When HgTe [F-43m] (-1% biaxial strain in the (110) plane) is calculated with Stillinger-Weber (force field), the volume is 33.4 Å³ per atom. Experimentally, unstrained HgTe (F-43m) has a volume of 34.01 Å³/atom (diffraction).
We ran r²SCAN on Ba$_{2}$GaBi$_{2}$ [Cmc2$_{1}$] and found that its volume is 40.5 Å³ per atom.
When Mn$_{4}$NbGa$_{3}$ [I4/mmm] is calculated with GGA-PBEsol, the volume is 12.7 Å³ per atom.
When Cu$_{2}$NiSn [P4/nmm] is calculated with GGA-PBEsol, the volume is 13.3 Å³ per atom. When Cu2NiSn (Fm-3m) is measured, the volume is 13.26 Å³/atom (diffraction).
When La$_{5}$Y$_{3}$Sb$_{8}$ [R$\bar{3}$m] (biaxial ε$_{∥}$ = +0.75%, (0001) plane) is calculated with vdW-DF3-opt1, the volume is 32.2 Å³ per atom.
We ran GGA-PBEsol on TaW3C2N2 [Cm] (+0.8% uniaxial strain along [001]) and found that its volume is 10.4 Å³ per atom.
We ran r²SCAN on La4GeSi3 [Pmm2] (-1.5% biaxial strain in the (001) plane) and found that its volume is 25.6 Å³ per atom.
When Eu$_{3}$SnZnTe$_{5}$ [R3m] (biaxial ε$_{∥}$ = +1.5%, (0001) plane) is calculated with r²SCAN, the volume is 32.9 Å³ per atom.